{"formula": "monoclinic MgV2O6 (magnesium metavanadate)", "sg": "C2/m", "xc": "HSE06", "remark": "without LO-TO splitting", "maximum zone-center phonon frequency (no LO-TO splitting) [1/cm]": 1058, "measured": "highest zone-centre phonon 925 cm⁻¹ (powder, Raman)"}
{"formula": "Pb2TiHfO6", "sg": "P4mm", "xc": "MACE-MPA-0 (machine-learned potential)", "remark": "without LO-TO splitting", "maximum zone-center phonon frequency (no LO-TO splitting) [1/cm]": 776}
{"formula": "monoclinic ordered Sn0.5Si0.125Ge0.375", "sg": "Cm", "case": "+1% uniaxial deformation along [001]", "xc": "r²SCAN", "remark": "without LO-TO splitting", "maximum zone-center phonon frequency (no LO-TO splitting) [1/cm]": 356}
{"formula": "Ba3Sc3Ge2SbO14", "sg": "P321", "xc": "SevenNet-l3i5+D3(BJ) (machine-learned potential)", "remark": "without LO-TO splitting", "maximum zone-center phonon frequency (no LO-TO splitting) [1/cm]": 776}